Simulation summary

We ran r2SCAN on Pd$_2$NiSi$_4$ (space group No. 12) (-0.8% uniaxial strain along [100]) and found that its volume per atom is 15 A^3/atom.
When CsKZn2Bi2 (space group P-3m1) is calculated with PBEsol+D3, the volume per atom is 35 A^3/atom.
We ran PET-OMAD-S (machine-learned potential) on Sc$_4$PtAg$_3$ (space group No. 123) and found that its volume per atom is 19 A^3/atom.
We ran PBEsol on wurtzite lithium bromide and found that its ε(0) is 5. In experiments on LiBr (Fm-3m), the static permittivity is 13.25 (tabulated).
When RuTiTaO$_6$ (space group No. 102) (-1.5% biaxial strain in the (001) plane) is calculated with PBEsol, the net spin moment is 0.1 μB per atom.
When BSiSbN$_4$ (space group No. 146) is calculated with HSE06, the calculated band gap is 4.0 eV.
We ran r2SCAN on lithium permanganate (LiMnO$_4$) (space group No. 63) and found that its E$_{onset}$ (α = 10 μm⁻¹) is 2.046 eV, its optical reflectance for 589 nm light is 28.98 %, its index of refraction n for 589 nm light is 3.237, its extinction coefficient k at 589 nm is 0.528, its index of refraction n for 193 nm light is 2.049 and its extinction coefficient k at 193 nm is 1.411.
We ran PBEsol on Ir2NiSn (space group P4/mmm) and found that its volume per atom is 14 A^3/atom.